## Ca3Ga2Ge3O12 (calcium gallium germanium garnet) (No. 230)
r²SCAN results
shear elastic modulus: 81 GPa
Young's modulus E: 206 GPa
experimental value: shear modulus 71 GPa (garnet, single crystal, average from measured elastic constants, Brillouin scattering), Young's modulus 186 GPa (garnet, single crystal, average from measured elastic constants, Brillouin scattering)

## CsC2N5 (No. 15)
r²SCAN results
shear elastic modulus: 6 GPa
Young's modulus E: 17 GPa

## CaSnSe2 (No. 166)
r²SCAN results
shear elastic modulus: 31 GPa
Young's modulus E: 77 GPa

## Mg2V4O9 (No. 15)
r²SCAN results
shear elastic modulus: 96 GPa
Young's modulus E: 249 GPa

## Mn3Cu3Ga2 (R3m)
r²SCAN results
shear elastic modulus: 31 GPa
Young's modulus E: 85 GPa

## ordered KTe0.5Se1.5 (No. 14)
r²SCAN results
shear elastic modulus: 6 GPa
Young's modulus E: 14 GPa

## Hf4GaC2 (No. 63)
r²SCAN results
shear elastic modulus: 118 GPa
Young's modulus E: 288 GPa

## Nb4Ga2C (No. 227)
r²SCAN results
shear elastic modulus: 111 GPa
Young's modulus E: 281 GPa

## Y3HfN4 (R-3m)
r²SCAN results
shear elastic modulus: 144 GPa
Young's modulus E: 347 GPa

## Ti3MoNi (Cmcm)
r²SCAN results
shear elastic modulus: 72 GPa
Young's modulus E: 187 GPa

## HfTi3C2 (P-3m1)
r²SCAN results
shear elastic modulus: 51 GPa
Young's modulus E: 137 GPa

## yavapaiite-type BaZr(PO4)2
r2SCAN+rVV10 results
shear elastic modulus: 37 GPa
Young's modulus E: 93 GPa

## Co3Al2B2 (No. 65)
r²SCAN results
shear elastic modulus: 124 GPa
Young's modulus E: 310 GPa

## ScNi2Al (Fm-3m)
PBEsol results
shear elastic modulus: 66 GPa
Young's modulus E: 171 GPa

## CsCl-type ruthenium monosilicide
r2SCAN+rVV10 results
shear elastic modulus: 126 GPa
Young's modulus E: 331 GPa

## V2W4Mo3 (No. 164)
r²SCAN results
shear elastic modulus: 122 GPa
Young's modulus E: 320 GPa

## spinel cadmium aluminate
r2SCAN+rVV10 results
shear elastic modulus: 71 GPa
Young's modulus E: 190 GPa

## NaDyO2 (No. 15)
r²SCAN results
shear elastic modulus: 66 GPa
Young's modulus E: 163 GPa

## HgTe (F-43m)
r2SCAN+rVV10 results
shear elastic modulus: 13 GPa
Young's modulus E: 36 GPa
experimental value: shear modulus 14.6 GPa (290 K, Hill average from single-crystal stiffnesses), Young's modulus 39.4 GPa (290 K, Hill average from single-crystal stiffnesses)

## AgMg2GaS4 (No. 121)
r2SCAN+rVV10 results
shear elastic modulus: 20 GPa
Young's modulus E: 55 GPa

## ordered Ge0.125Si0.875V2O7 (No. 148)
r²SCAN results
shear elastic modulus: 50 GPa
Young's modulus E: 120 GPa

## BaCo2(AsO4)2 (R-3)
r2SCAN+U results
shear elastic modulus: 41 GPa
Young's modulus E: 102 GPa

## ThMnSi2 (No. 63)
r²SCAN results
shear elastic modulus: 73 GPa
Young's modulus E: 177 GPa

## Sc2Ir3Al (Cmmm)
r²SCAN results
shear elastic modulus: 101 GPa
Young's modulus E: 260 GPa

## ScZrOs2 (No. 225)
r²SCAN results
shear elastic modulus: 99 GPa
Young's modulus E: 254 GPa

## Si2ON2 (disilicon dinitride oxide) (No. 36)
r²SCAN results
shear elastic modulus: 102 GPa
Young's modulus E: 244 GPa
experimental value: shear modulus 92 GPa (ceramic, hot-pressed), Young's modulus 216.5 GPa (polycrystal, 100% dense, ultrasonic pulse-echo overlap and resonance)

## Hg8Cd7MoTe8Se8 (No. 1)
r2SCAN+rVV10 results
shear elastic modulus: 11 GPa
Young's modulus E: 31 GPa

## AgGeAsSe (No. 160)
r2SCAN+rVV10 results
shear elastic modulus: 20 GPa
Young's modulus E: 54 GPa

## K3Au3Br8 (C2/c)
r2SCAN+rVV10 results
shear elastic modulus: 6 GPa
Young's modulus E: 15 GPa

## Sc3Zr4N8 (C2/m)
r²SCAN results
shear elastic modulus: 157 GPa
Young's modulus E: 378 GPa

## LuAl7Si16O40(O2)4 (No. 1)
r2SCAN+rVV10 results
shear elastic modulus: 36 GPa
Young's modulus E: 91 GPa

## V12MnGe3 (No. 47)
r²SCAN results
shear elastic modulus: 93 GPa
Young's modulus E: 237 GPa